Simulation summary

crystal, space group, system, theory, remark, result, observed
rhombohedral ordered ZnGa0.5In1.5O4, R-3m, -, MACE-MPA-0+D3(BJ) (machine-learned potential), -, volume 12.4 Å^3/atom, -
Mg1 S3 Sb1, -, 2D sheet, DFT (PBE), -, ionisation energy 6.36 eV, -
Li2Zn2PAs, R3m, "(11-20) surface, 4.1 Å film", HSE06 hybrid DFT, -, "computed direct gap E_g,dir 2.268 eV", -
InAlP2, Cm, "(010) surface, 10.0 Å film", HSE06@PBE, -, ionisation energy 5.88 eV, -
rhombohedral ordered NiGe0.25Si0.75, R3, -, r2SCAN meta-GGA, -, density of states within about 0.4 eV of the Fermi energy 0.356 states/eV per atom, -
monoclinic C2 Ca1 Ga2, P2/m, -, PET-OMat-S (machine-learned potential), -, heat of formation 0.49 eV atom⁻¹, -
Ta3WN4, Imm2, "(100) surface, 4.4 Å film", r2SCAN meta-GGA, -, density of states within about 0.2 eV of the Fermi energy 0.750 states/eV per atom, -
monoclinic Bi3 Sb1 Se1 Te5, Cm, "2D sheet, 1 layer", r2SCAN+rVV10, -, energy of cleavage 0.30 J m⁻², -
(11-20)-oriented aluminum nitride surface, -, 9.4 Å film, vdW-DF-C09, -, EA 2.98 eV, AlN (P63mc): electron affinity = 1.9 eV
xenotime YPO4, I41/amd, "(110) surface, 7.3 Å film", r2SCAN+rVV10, -, ionisation energy 7.61 eV, -
(010)-oriented orthorhombic Ta1 W6 surface, Fmmm, 9.0 Å film, r2SCAN meta-GGA, -, computed E_gap 0.00 eV, -
tetragonal N3 Nb1 Ti2, I4/mmm, -, r2SCAN+rVV10, -, density of states within about 0.2 eV of the Fermi energy 0.409 states/eV per atom, -
(110)-oriented orthorhombic Co1 Ge3 Pd2 Ti3 surface, Amm2, 5.3 Å film, DFT (PBE), -, surface energy 1.78 J m⁻², -
orthorhombic ordered In0.5Ga0.5P0.25Sb0.75, Amm2, -, DFT (PBEsol), -, average distance from In to its 4 nearest neighbors 2.738 Å, -
RhPb2, I4/mcm, "(101) surface, 4.4 Å film", DFT (PBEsol), -, electron work function 4.16 eV, -
rhombohedral yttrium monochloride, R-3m, "2D sheet, 2 layers", PBE+D3(BJ), -, density of states within about 0.2 eV of the Fermi energy 1.593 states/eV per atom, -
rhombohedral B6 Hf1 Y2, R-3m, -, DFT (PBE), -, density of states within about 0.4 eV of the Fermi energy 0.263 states/eV per atom, -
HfNCl, -, "V substituting for Hf in a sheet, 1 in 8", DFT-LDA, -, total spin moment m_s of the cell 1 Bohr magnetons; max. atomic spin moment m_s 0.908 Bohr magnetons, -
monoclinic Ge2 N8 Si2 Sn1 Zr1, Pm, "neutral Zr_Si (site 2 of 2), 28-atom cell, from the pure elements", DFT-LDA, -, defect formation enthalpy ΔH_f 0.58 eV, -
hexagonal Fe4 Hf1 W1, P63mc, -, DFT (PBEsol), doubtful, heat of formation -0.17 eV atom⁻¹, -
AgTlTe, Pnma, "I substituting for Te, 1 in 8", DFT-LDA, -, computed largest energy gap near the Fermi level 0.566 eV; computed electronic gap between occupied and empty levels 0.000 eV, -
monoclinic Al4 Cu3, C2/m, "B_Al (next to 5 Al and 7 Cu), 1 in 20", DFT (PBE), -, a 8.655 Å; lattice constant b 2.841 Å; c lattice constant 8.053 Å; average distance from the impurity site to the 12 nearest atoms 2.668 Å; relative variation of the volume per atom -0.641 %, -
(010)-oriented orthorhombic ordered Ta0.5Nb0.5As surface, Imm2, 5.2 Å film, PET-MAD-S 1.6 (machine-learned potential), -, surface energy 2.49 J m⁻², -
cubic STO, -, "Bi_Ti, 1 in 8", DFT (PBE), doubtful, total spin moment m_s of the cell 0.407 Bohr magnetons; max. atomic spin moment m_s 0.056 Bohr magnetons, -
CdAl4, R-3m, -, DFT (PBEsol), -, a 2.879 Å; c lattice constant 36.32 Å; density 4.210 g/cc; mean nearest-neighbour (NN) spacing 2.843 Å; shortest nearest-neighbor distance 2.820 Å, -
trigonal ordered In0.75Ga0.25Se, P3m1, "neutral Vac_Ga, 32-atom cell, from the pure elements", PBE+D3(BJ), -, defect formation enthalpy ΔH_f 2.09 eV, -
triclinic ordered Be5Zn0.5Cd0.5O6, P1, -, optB88-vdW, doubtful: the cell isn't fully relaxed, electron band mass 0.58 mₑ, -
P1 S3 Sn1, -, "Pb_Sn in a sheet, 1 in 6", DFT (PBE), -, a 6.669 Å; geometric thickness (center to center of the outermost atoms) 3.440 Å; average distance from the impurity site to the 6 nearest atoms 3.029 Å; relative variation of the area per atom 0.348 %, -
scheelite lanthanum niobate, -, -, r2SCAN meta-GGA, -, computed E_gap 4.56 eV, "LaNbO4 (C2/c): optical gap = 4.35 eV (from a fit that allows for excitons, at an unstated temperature, by diffuse reflectance, on a powder)"
rutile tin dioxide, -, -, DFT (PBEsol), -, a 4.762 Å; c lattice constant 3.206 Å; density 6.885 g/cc; mean nearest-neighbour (NN) spacing 2.062 Å; shortest nearest-neighbor distance 2.062 Å, "a = 4.736, c = 3.185 Å (rutile), density = 6.95 g/cm³ (cassiterite, single crystal)"
beta-gallium(III) oxide, C2/m, -, r2SCAN meta-GGA, doubtful: it includes the strain energy of another functional's geometry, heat of formation -2.04 eV atom⁻¹, "formation enthalpy = -1089.1 kJ/mol (monoclinic, 298 K)"
(10-10)-oriented hexagonal lutetium monosulfide surface, P63/mmc, 12.5 Å film, BLYP, doubtful: it includes the strain energy of another functional's geometry, surface energy 0.62 J m⁻², -